Calculated properties

PBE+D3(BJ) run on In₂SeS [P3m1, no. 156], isolated sheet, 3 layers (remark: doubtful) finished: conduction band minimum below the vacuum level = 4.89 eV
HSE06 run on Na₃Cl₂I [P3̄m1, no. 164], (112̄0) facet, 8.5 Å film finished: conduction band minimum below the vacuum level = 1.99 eV
r2SCAN run on GaAlPAs [P3m1, no. 156], (112̄0) facet, 9.8 Å film finished: conduction band minimum below the vacuum level = 3.83 eV
PBE0@PBE run on wurtzite CdS [P63mc], (10-10) surface, 14.3 Å film finished: conduction band minimum below the vacuum level = 3.94 eV [experiment: CdS (P63mc): electron affinity = 4.8 eV (single crystal, photoemission)]
PBEsol run on tetragonal SrHfO₃ [I4/mcm, no. 140], (1 0 0) facet, 11.6 Å film finished: conduction band minimum below the vacuum level = 2.23 eV
PBE run on Na₂Li₂TeSe [R3m, no. 160], (112̄0) facet, 11.8 Å film finished: conduction band minimum below the vacuum level = 2.00 eV
HSEsol run on PbS, isolated sheet finished: conduction band minimum below the vacuum level = 2.80 eV
LDA run on InGa₃AsPSb₂ [Cm, no. 8], (0 1 0) facet, 10.5 Å film finished: conduction band minimum below the vacuum level = 4.19 eV